Benchmark for NbCo2 (Fd-3m)

Formation energy. Calculations give -0.202 eV/atom with DFT (PBEsol), -0.153 eV/atom with PET-OMat-S (machine-learned potential), 0.004 eV/atom with r2SCAN meta-GGA, -0.24 eV/atom with DFT-LDA, -0.176 eV/atom with SevenNet-0 (machine-learned potential) and -0.15 eV/atom with TM. Measurements give -13.7 kcal/mol, or -0.198 eV/atom (formation enthalpy, 298 K).

Debye temperature. Calculations give 493.9 K with PET-OMat-S (machine-learned potential), 538.8 K with r2SCAN+rVV10 and 532.6 K with DFT (PBEsol). Experiment gives 495 K (MgCu2 type, calorimetric, extrapolated to 0 K).

Young's modulus. Calculations give 335.2 GPa with DFT (PBEsol), 282.2 GPa with PET-OMat-S (machine-learned potential) and 348 GPa with DFT-LDA. Measurements give 290 GPa (nanoindentation).

Volume. Calculations give 12.27 Å³/atom with HSE06 hybrid DFT, 12.18 Å³/atom with DFT (PBEsol), 12.65 Å³/atom with PET-OMat-S (machine-learned potential), 11.92 Å³/atom with DFT-LDA, 12.68 Å³/atom with DFT (PBE), 12.76 Å³/atom with MACE-MPA-0 (machine-learned potential), 12.39 Å³/atom with r2SCAN meta-GGA, 12.37 Å³/atom with HSE12s, 12.36 Å³/atom with revTPSS, 12.82 Å³/atom with SevenNet-0 (machine-learned potential), 12.34 Å³/atom with TM and 12.29 Å³/atom with r2SCAN+rVV10. In the lab it is 12.95 Å³/atom (diffraction).

Lattice constant a. Calculations give 6.588 Å with DFT-LDA and 6.637 Å with DFT (PBEsol). Experiment gives 6.777 Å (MgCu2 type) and 6.769 Å (C15, powder, XRD Rietveld).

Band gap. Calculations give 0.00 eV with HSE06 hybrid DFT, 0.00 eV with revPBE, 0.00 eV with HSE12s, 0.00 eV with DFT (PBEsol), 0.00 eV with WC, 0.00 eV with AM05, 0.00 eV with revTPSS, 0.00 eV with PBEsol+SOC, 0.00 eV with r2SCAN+rVV10, 0.00 eV with PBEsol+DMFT, 0.00 eV with DFT-LDA, 0.00 eV with MS1, 0.00 eV with TM and 0.00 eV with r2SCAN meta-GGA. Measurements give 0 eV (MgCu2 type, a metal, no gap).